Simulation summary

DFT (r2SCAN) run on LaCrC2 (Amm2) finished: energy above the lowest-energy combination of other phases = 85 meV/atom, DOS at EF = 0.34 per eV per atom
r²SCAN+rVV10 run on SrAu2O4 (I41/a) finished: E_form = -1.29 eV atom⁻¹
DFT (r2SCAN) run on Na3Mn2NiAs3 (P4/nmm) finished: largest atomic magnetic moment = 3.94 Bohr magnetons, μ0M = 0.00 T, unsigned degree of spin polarisation at EF = 0.0 %, energy by which FM order is favored over the best competing order = -468 meV per magnetic atom
DFT (r2SCAN) run on CsMgVO4 (F-43m) finished: atomic volume = 20.8 Å^3/atom
r²SCAN+rVV10 run on PbZrF8 (Pc) finished: mass of F2 liberated in step 1 per unit mass of starting material = 4.2 %
DFT (r2SCAN) run on KLiMnO2 (C2/m) finished: atomic volume = 13.2 Å^3/atom
r²SCAN+U run on LiLa2MnO6 (P21/c) finished: ρ_calc = 6.32 g/cm3, energy above the lowest-energy combination of other phases = 52 meV/atom, DOS at EF = 0.57 per eV per atom
a learned potential, on a structure that the potential relaxed and DFT didn't run on Rb3Ni5O10 (P1) finished: mean atomic volume of the structure optimised with a machine-learned potential and not with DFT = 12.76 Å^3/atom, formation energy from a machine-learning potential on its own relaxed structure without DFT relaxation = -1.235 eV atom⁻¹, ΔE_MLIP vs. competing phases (MLIP-relaxed, not DFT-relaxed) = 6 meV/atom
DFT (r2SCAN) run on Zr3ON3I (Cmcm) finished: total magnetic moment per atom = 0.00 μB per atom
r²SCAN+rVV10 run on SrBiO2Cl (P21/m), no spin finished: E_form = -2.27 eV atom⁻¹
DFT (r2SCAN) run on Re3C (P-3m1) finished: E_form = -0.05 eV atom⁻¹
r²SCAN+rVV10 run on Cs2CaMgF6 (Fm-3m) finished: atomic volume = 16.0 Å^3/atom
DFT (PBEsol) run on Li4SnS4 (P42/nmc) finished: total magnetic moment per atom = 0.00 μB per atom
r²SCAN+rVV10 run on Mg(OH)2·H2O (P1) finished: atomic volume = 8.1 Å^3/atom
an optimally tuned hybrid with spin-orbit coupling run on HgGa2Se4 (I-42m) finished: calculated band-gap energy = 1.83 eV [measured: HgGa2Se4 (I-4): band gap = 1.95 eV]
DFT (r2SCAN) run on Pa3Os2RhP3 (P3m1) finished: E_form = -1.08 eV atom⁻¹
r²SCAN+rVV10 run on NaIn5Se5S3 (Cm) finished: compression modulus = 25 GPa
DFT (PBE) run on Zr4FeOsB4 (Pmm2) finished: E_form = -0.71 eV atom⁻¹
r²SCAN+rVV10 run on As2SeS2 (C2) finished: atomic volume = 24.8 Å^3/atom
hybrid DFT (HSE06) run on TlNbWO6 (Ima2) finished: E_form = -2.21 eV atom⁻¹
DFT (PBE) run on Ta2Nb3Si3B (P63/mcm) finished: atomic volume = 14.9 Å^3/atom
r²SCAN+rVV10 run on K2NiP2 (Cmcm) finished: atomic volume = 23.8 Å^3/atom [measured: volume = 24.76 Å³/atom (diffraction)]
DFT (r2SCAN) run on MnV2O4 (I41/amd) finished: net moment per magnetic atom from an unconstrained noncollinear calculation = 0.33 Bohr magnetons, magnetization allowing for noncollinear spins = 0.15 T
r²SCAN+U run on Cs2MoTcCl9 (R3m) finished: ρ_calc = 3.12 g/cm3